Computed values

Pt2CuAl in #123; PBEsol; formation energy per atom: -0.7 eV per atom
Na2ThSnS4 in #10; vdW-DF-cx (remark: doubtful: it includes the strain energy of another functional's geometry); formation energy per atom: -1.4 eV per atom
Zr2Pd2LiAg in Amm2; r²SCAN; formation energy per atom: -0.4 eV per atom
SrAu in #166; PBEsol+D3(BJ) (remark: doubtful: it relaxed to a cell whose proportions differ from the given one's by over 8%); formation energy per atom: -0.5 eV per atom
KNa2P in #225; optPBE-vdW; formation energy per atom: -0.4 eV per atom
CaLa2CuAl3Ge2 in #38; AM05; formation energy per atom: -0.6 eV per atom
Ga2Al4P3Sb3 in #115; AM05; formation energy per atom: -0.2 eV per atom
Y2SnAlC in #123; vdW-DF2; formation energy per atom: -0.5 eV per atom
Ba2CaMgN8 in #5; r²SCAN; formation energy per atom: -0.4 eV per atom
Ti4S2Se5Te in #156; HSE06 (remark: doubtful: it includes the strain energy of another functional's geometry); formation energy per atom: -1.3 eV per atom
BaSrLaCa3 in I4/mmm; optB88-vdW; formation energy per atom: 0.0 eV per atom
Mo6RuAg in #200; PBEsol; formation energy per atom: 0.2 eV per atom
Hf4Pd in I4/mmm; optB86b-vdW (remark: doubtful: it includes the strain energy of another functional's geometry); formation energy per atom: -0.3 eV per atom
In3B2P4Sb in R3m; r²SCAN; formation energy per atom: 0.1 eV per atom
HfIr7 in #225; rVV10; formation energy per atom: -0.4 eV per atom
Mg3Nb2 in #166; TM; formation energy per atom: 0.2 eV per atom
HfGeO4 in #141; MS1; formation energy per atom: -2.7 eV per atom
Mn6MoW2 in #69; PBEsol (remark: doubtful: it relaxed to a cell whose proportions differ from the given one's by over 8%); formation energy per atom: 0.1 eV per atom
Ti3Au in #139; optB88-vdW (remark: doubtful: it includes the strain energy of another functional's geometry); formation energy per atom: -0.3 eV per atom
BaSnBiTaO6 in #8; r2SCAN+rVV10; formation energy per atom: -2.4 eV per atom
Zr2NbTiSi4 in #6; LDA (remark: doubtful: it includes the strain energy of another functional's geometry); formation energy per atom: -0.9 eV per atom
Ca2AgAu in #38; rSCAN; formation energy per atom: -0.6 eV per atom
K2Sb2STe2Se in #1; optB86b-vdW (remark: doubtful: it includes the strain energy of another functional's geometry); formation energy per atom: -0.6 eV per atom
beta-MoSi2 in #180; r2SCAN+SOC; formation energy per atom: -0.4 eV per atom [measured: MoSi2 (I4/mmm): formation enthalpy -132 kJ/mol (298 K, Knudsen effusion)]